Computed values

- tetragonal Rb2BrI (#123): BLYP volume 50.4 A^3/atom
- α-Fe2O3, +3% biaxial strain in the (0001) plane: DFT-PBE volume 10.5 A^3/atom [observed: unstrained Fe2O3 (R-3c): volume = 10.06 Å³/atom (diffraction)]